First-principles data

r2SCAN predicts that pyrite-type ruthenium disulfide (remark: without LO-TO splitting) has an ω_max(Γ) of 430 cm^-1.
rev-vdW-DF2 predicts that 2H-WS2 in P63/mmc has a computed band gap E_g of 1.0 eV. Experimentally, it has a band gap of 1.49 eV (scanning tunnelling spectroscopy).
PBEsol predicts that Y3Sc2N5 in R-3m has an atomic volume of 13 Å3/atom.
HSE06 predicts that a free-standing 2D crystal of cadmium chloride (+2% uniaxial strain in its plane, at right angles to a shortest lattice vector) has an ionization energy of 8.8 eV.
revPBE gives hcp scandium in P63/mmc an atomic volume of 25 Å3/atom. As measured, it has a volume of 24.97 Å³/atom (diffraction).
PBEsol predicts that Al3As2Sb in I-4m2 has a polycrystalline shear wave velocity of 2.989 km s⁻¹ and a Debye temperature from elastic constants of 339.0 K.
r2SCAN gives SrTiNi2Zn in Amm2 (+1% biaxial strain in the (001) plane) an electronic DOS in a window of about ±0.2 eV centered on the Fermi energy of 0.798 states/eV per atom, an E_strain of 0.700 meV per atom and a mean in-plane stress σ_∥ (positive = tensile) of 0.655 GPa.
r2SCAN+rVV10 predicts that TaWS2Se2 in P3m1 (-0.75% biaxial strain in the (0001) plane) has a lattice parameter a of 3.286 Å, a c lattice constant of 12.75 Å, a theoretical density of 8.174 g/cc, an average distance from each atom to its closest neighbor of 2.473 Å, a shortest W–neighbor distance in the first coordination shell of 2.424 Å and a longest W bond length in the first coordination shell of 2.535 Å.
PBEsol gives titanium orthosilicate in P2/c (at 4 GPa) (remark: doubtful) a hole effective mass (harmonic mean over directions) of 1.628 m₀.
PBEsol gives orthorhombic lead chloride (+0.8% uniaxial strain along [100]) a computed band gap E_g of 3.8 eV. When PbCl2 (Pnma) is measured, the band gap is 4.86 eV (probably a direct gap, at an unstated temperature, from optical spectra, on microcrystals embedded in NaCl).
revTPSS gives cubic perovskite lead metastannate in Pm-3m (at 8 GPa) an atomic volume of 13 Å3/atom. As measured, PbSnO3 (Fd-3m) at ambient pressure has a volume of 15.39 Å³/atom (diffraction).
PBEsol gives BeZnS2 in P3m1 a theoretical density of 3.446 g/cc, an average distance from each atom to its closest neighbor of 2.156 Å, a lattice parameter a of 3.596 Å, a c lattice constant of 5.959 Å and a ⟨d⟩ from the S site to its 4 NNs of 2.216 Å.